Crystal  Symmetry  System  expt.  Functional  Remark  Result
intermetallic VCo2Sn  #225  -  -  PW91  -  DOS near EF (about ±0.2 eV) 1.083 states/eV per atom; Fermi velocity averaged over the Fermi surface 1.505 10⁵ m/s; spin polarization near the Fermi level 62.22 %; largest single-site spin moment (m_max) 1.028 μ_B
Na2WO4  Fd-3m  -  volume 13.59 Å³/atom (298 K, diffraction)  optB88-vdW  -  mean atomic volume 13.7 Å³/atom
Ca2PI  #166  (11-20) surface plane, slab thickness = 4.3 Å  -  r2SCAN  -  average nearest-neighbour interatomic distance 2.810 Å; height difference between the highest and lowest nuclei in the film 2.675 Å; shortest nearest-neighbor distance 2.697 Å
ordered PtS0.5SeTe0.5  #156  P_S, 1 out of 4  -  rev-vdW-DF2  -  DOS near EF (about ±0.4 eV) 0.288 states/eV per atom
elemental iron  #225  (111) surface plane, slab thickness = 11.8 Å  Fe (Im-3m): work function 4.3 eV (single crystal, (111) face)  LDA  doubtful  work function 5.13 eV
vacancy-ordered double perovskite Cs2PtBr6  Fm-3m  (110) surface, 3.8 Å film  bulk Cs2PtBr6 (Fm-3m): optical gap 1.88 eV (powder)  PBE0@PBE  -  computed energy band gap 3.70 eV
zinc-blende ZnO  -  (110) surface plane, slab thickness = 9.8 Å  -  SevenNet-0 (machine-learned potential)  -  surface formation energy 0.87 J/m²
ordered W0.75Mo0.25  #71  (010) surface plane, slab thickness = 8.9 Å  -  EAM (force field)  -  surface formation energy 2.46 J/m²
indium aluminum oxide InAlO3  #74  -  -  vdW-DF  -  computed energy band gap 1.54 eV
GeSb2Se4  R3m  -  -  LDA+SOC  doubtful: the gap is so narrow that the bands may be crossed or inverted  computed energy band gap 0.09 eV
SnPt3S2Se6  #156  As_Se (site 6 of 6), 1 out of 24  -  GFN1-xTB (tight binding)  -  DOS near EF (about ±0.4 eV) 0.264 states/eV per atom
intermetallic W2Mo  #12  (110) surface plane, slab thickness = 9.0 Å  -  PBEsol  -  work function 4.05 eV